First-principles data

| formula | symmetry | case | measured | method | cell volume per atom [A^3/atom] |
|---|---|---|---|---|---|
| rocksalt PbSe | - | - | volume = 28.71 Å³/atom (diffraction) | DFT (PBEsol) | 28.5 |
| 4H-Ag | - | - | volume = 18.04 Å³/atom (diffraction) | SCC-DFTB (tight binding) | 19.3 |
| rocksalt CsF | Fm-3m, cubic | at 4 gigapascals | CsF (Fm-3m) at ambient pressure: volume = 27.11 Å³/atom (diffraction) | DFT-LDA | 22.7 |
| Mo3Ti | Pm-3n, cubic | - | - | DFT (PBE) | 16.0 |
| AgCuAl2 | R3m | - | - | DFT (PBEsol) | 15.0 |
| rock-salt CdTe | Fm-3m | - | CdTe (F-43m): volume = 34.01 Å³/atom (diffraction) | r2SCAN meta-GGA | 28.2 |
| TiWRuC | P-6m2 | - | - | PET-OMAD-S (machine-learned potential) | 12.4 |
| zincblende CdSe | F-43m, cubic | +2.4% equibiaxial strain in (111) | unstrained CdSe (P63mc): volume = 28.05 Å³/atom (diffraction) | PET-MAD-S 1.6+D3(BJ) (machine-learned potential) | 29.1 |